SiO2 (space group P6222), +3.6% shear strain between [0001] and [11-20] by PW91 => computed minimum vertical band gap 5.854 eV [observed: unstrained SiO2 (P42/mnm): optical gap = 8.75 eV (single crystal, 290 K, optical absorption threshold)]
GeSi2N4 (space group R3m), at 10 GPa by GLLB-SC => computed minimum vertical band gap 4.894 eV